Y2Zn4HfO4S5 in P-4m2, tetragonal
functional: r2SCAN
V/N: 16.7 Å^3/atom

rhombohedral LaWN3
functional: r2SCAN
V/N: 13.0 Å^3/atom

PbCdBr4 in P2/c, monoclinic
functional: a hybrid's calculation of manganese's light (HSE06 ΔSCF on r2SCAN+U's structure, scaled to measurement)
emission energy E_em of Mn²⁺: 1.94 eV

ScB3C3 in R-3c, rhombohedral
functional: r2SCAN
formation energy: -0.32 eV/atom

Zn2Ge3O8 in Cmc21, orthorhombic
functional: r2SCAN
formation energy: -1.73 eV/atom

CsAc3Sb2Te2 in R-3m, rhombohedral, (0001)-oriented surface
functional: r2SCAN+rVV10
surface energy: 0.41 J/m²

NaMoO3 in Pnma, orthorhombic, (120)-oriented surface
functional: r2SCAN
surface energy: 1.12 J/m²

Sr5O4Te in Cmmm, orthorhombic
functional: r2SCAN
self-trapping energy for holes: 0.04 eV
hole polaron level depth (ε_pol − E_VBM): 0.58 eV